Calculated properties

| crystal | symmetry | case | measured | functional | remark | result |
|---|---|---|---|---|---|---|
| CsRb3Gd4Se8 | R-3m, no. 166 | - | - | PBEsol | - | elastic stiffness constant C44 23.36 GPa; largest local magnetic moment (spin contribution) 6.939 μB; Poisson's ratio from the Hill-averaged bulk and shear moduli 0.252; longitudinal sound velocity vl (polycrystalline) 3.474 km s⁻¹; aggregate shear-wave velocity VS 2.000 km s⁻¹; Debye temperature ΘD from the average sound velocity 211.2 K |
| orthorhombic CsPbBr3 | - | under biaxial strain of -1.5% in the (010) plane, other dimensions fixed | - | r²SCAN | - | mean nearest-neighbor separation 3.102 Å; minimum first-shell distance around Pb 2.857 Å; maximum first-shell bond length around lead 3.220 Å |
| TaWSSe3 | P-3m1, no. 164 | at 6 gigapascals | - | HSE06+D3(BJ) | - | atomic volume 17.8 Å3/atom |
| LiCu7O4 | C2/m, no. 12 | - | - | vdW-DF-cx | - | directional harmonic mean hole mass ⟨1/mh*⟩⁻¹ 0.470 mₑ |
| HfV3O6 | R-3, no. 148 | same cell size and shape as HfNb3O6 | - | HSE06 | - | largest local magnetic moment (spin contribution) 1.881 μB |
| C6H4ClN3 | Fdd2, no. 43 | - | - | DD-r2SCANH+SOC | - | calculated minimum direct band gap 5.350 eV |
| Ba3GeO | Pm-3m, no. 221 | - | - | r²SCAN | - | Hill shear modulus 27.21 GPa; E_Hill 67.25 GPa; elastic stiffness constant C11 83.28 GPa; elastic stiffness constant C12 22.02 GPa; elastic stiffness constant C44 25.14 GPa; Poisson's ratio from the Hill-averaged bulk and shear moduli 0.236 |
| CF4 phase II | - | at 0.5 gigapascals | CF4 (C2/c) at ambient pressure: volume 13.32 Å³/atom (diffraction) | PET-OMat-S+D3(BJ) (machine-learned potential) | - | atomic volume 12.9 Å3/atom |
| Sc6Bi2SbSe3 | C2/m, no. 12 | - | - | PBEsol | - | atomic volume 22.4 Å3/atom |
| SrScS2 | Imma, no. 74 | atomic ordering with P-1 symmetry | - | r²SCAN | - | mass per unit volume 3.691 g/cc; mean nearest-neighbor separation 2.737 Å; lattice parameter along the a axis 7.888 Å; b 11.23 Å; cell length c 7.993 Å |
| FeMn3Ni3 | R3m, no. 160 | uniaxial strain ε = +0.8% along [0001] | - | LDA | - | density of states within about 0.2 eV of the Fermi energy 1.525 states/eV per atom |
| Cd6S4SeTe | Cm, no. 8 | - | - | BEEF-vdW | doubtful: it includes the strain energy of another functional's geometry | formation energy -0.60 eV/atom |